Computed values

formula; symmetry; system; theory; result; expt.
MgCdZn2S4; P3m1; -; MACE-MPA-0 (machine-learned potential); ΔHf -0.91 eV atom⁻¹; -
B2 NiMn; Pm-3m; +2% biaxial strain in the (001) plane; DFT-PBE; net spin moment 2.22 Bohr magnetons per atom; -
γ-tellurium dioxide; P212121; +1% biaxial strain in the (100) plane; DFT-PBE; V/N 17.1 Å3/atom; unstrained TeO2 (P212121): volume = 15.23 Å³/atom (diffraction)
NbAs; Fm-3m; -; revPBE; V/N 18.5 Å3/atom; NbAs (I41md): volume = 17.39 Å³/atom (diffraction)
rock-salt CaTe; Fm-3m; -; DFT-r2SCAN; melting temperature 2207 K; -
Na2NiTiO4; P2/m; +1.5% biaxial strain in the (100) plane, other dimensions held; DFT-PBE; computed VBM–CBM gap 1.03 eV; -
TiMoRe2; Fm-3m; -1% biaxial strain in the (110) plane; DFT-PBE; V/N 15.1 Å3/atom; -
CdLa2P2Te; P-6m2; -; optB88-vdW; V/N 34.8 Å3/atom; -